DFT results

Calculations on BaMoO4 (barium molybdate(VI)) (I41/amd) with PBEsol yield an incompressibility of 57 GPa. In the lab, BaMoO4 (scheelite, I41/a) shows a bulk modulus of 56 GPa (high-pressure synchrotron powder X-ray diffraction). With r²SCAN, we obtain for Ir3Co4 (R3m) a magnetization M of 1.17 μB per atom. Calculations on LaPd3Ni2 (P6/mmm) with PBEsol yield a C33 of 257.6 GPa, a C44 of 65.95 GPa, a ν_H of 0.323, an aggregate compressional wave velocity V_P of 4.897 km/s, an isotropic aggregate V_S of 2.503 km/s and a θ_D^el of 329.4 K. Calculations on CuZnAlSe3 (Cm) with PBEsol yield a mean atomic volume of 21.8 Å³/atom. With r²SCAN, we obtain for Ti5Ga3 (Cmmm) a mean density of states in a window of roughly ±0.2 eV centred on E_F of 0.849 states/eV per atom, a Hill shear modulus of 51.39 GPa, a Hill Young's modulus E_H of 135.6 GPa, a ν_H of 0.320, an aggregate compressional wave velocity V_P of 5.744 km/s and an isotropic aggregate V_S of 2.958 km/s. Calculations on Mg2HfGeO6 (R3) (+2.4% uniaxial strain along [0001]) with HSE06 yield a mean atomic volume of 10.6 Å³/atom. Calculations on MoRu2 (C2/m) (+3% uniaxial strain along [100]) with AM05 yield a mean density of states in a window of roughly ±0.2 eV centred on E_F of 0.840 states/eV per atom, an E_strained − E_unstrained of 16.19 meV atom⁻¹ and a σ (uniaxial, tension positive) of 12.03 GPa. With LDA, we obtain for Pb2Cd2SSe3 (Cm) a m_h* (harmonic average over directions) of 0.427 m₀. Calculations on Y2Sc2InN5 (Immm) with AM05 yield an E − E(Imm2 ordering) of 5.463 meV atom⁻¹. Calculations on Ge3Sn3S4Se2 (C2/m) with PBEsol yield a computed VBM–CBM gap of 0.00 eV. Calculations on C14H14Cl2HgN2O (P-1) with vdW-DF3-opt1 (remark: doubtful) yield a conduction-band effective mass of 3.49 m₀. With PBEsol, we obtain for Nb2TaVSn4Sb4 (I4mm) a ΔH_f of -0.09 eV/atom. Calculations on Pb4CdTe5 (C2/m) (on the lattice of Pb4ZnTe5) with PBEsol (remark: doubtful: the gap is so narrow that the bands may be crossed or inverted) yield a computed E_g (direct) of 0.816 eV. With PBEsol, we obtain for MgSiCl6 (R-3) a ΔH_f of -1.32 eV/atom. With PET-OMAD-S (machine-learned potential), we obtain for Ag3Zn (Fm-3m) a C11 of 104.8 GPa, a C12 of 112.1 GPa and a C44 of 48.76 GPa. Calculations on TiZr3SSe7 (P3m1) with N12 (remark: doubtful: it includes the strain energy of another functional's geometry) yield a ΔH_f of -1.21 eV/atom. Calculations on RuO4 (ruthenium(VIII) oxide) (C2/c) (+2% biaxial strain in the (001) plane) with PET-MAD-S 1.6+D3(BJ) (machine-learned potential) yield an E_strained − E_unstrained of 0.849 meV atom⁻¹ and an avg. in-plane stress (+ = tension) of 0.372 GPa. With HSE06, we obtain for Al6BAs7 (R3m) (+1.5% biaxial strain in the (0001) plane) a unit-cell edge length a of 3.989 Å, a c-axis lattice parameter of 67.32 Å, a density of 3.744 g/cm3, a mean nearest-neighbor separation of 2.391 Å, a shortest Al–X distance (X in the first shell) of 2.447 Å and a first-shell Al bond distance (max.) of 2.464 Å. With PBEsol, we obtain for MgCd3SSe3 (P3m1) (-4.5% biaxial strain in the (0001) plane) a mean atomic volume of 25.3 Å³/atom. Calculations on LaY3Zn3Ga (R3m) (R3m order with 25% unlike pairs) with SevenNet-0 (machine-learned potential) yield a ΔH_f of -0.43 eV/atom. Calculations on Pd3Cd (P63/mmc) with OFR2 yield a mean density of states in a window of roughly ±0.2 eV centred on E_F of 0.997 states/eV per atom. With r²SCAN, we obtain for Al2AsSb (R3m) a density of 3.983 g/cm3, a mean nearest-neighbor separation of 2.529 Å, a unit-cell edge length a of 4.193 Å, a c-axis lattice parameter of 41.18 Å and a mean distance d_avg of the 4 nearest atoms from the Al site of 2.572 Å. With PBEsol, we obtain for LuPt3Ge (P4mm) a lowest optical phonon frequency at Γ (imaginary shown as negative) of 80.01 cm-1. Calculations on Pd2B (I4/mcm) (on the lattice of Co2B) with HSE06 yield a C33 of 1092 GPa, a C44 of 99.72 GPa, a ν_H of 0.406, an aggregate compressional wave velocity V_P of 8.557 km/s, an isotropic aggregate V_S of 3.405 km/s and a θ_D^el of 559.1 K.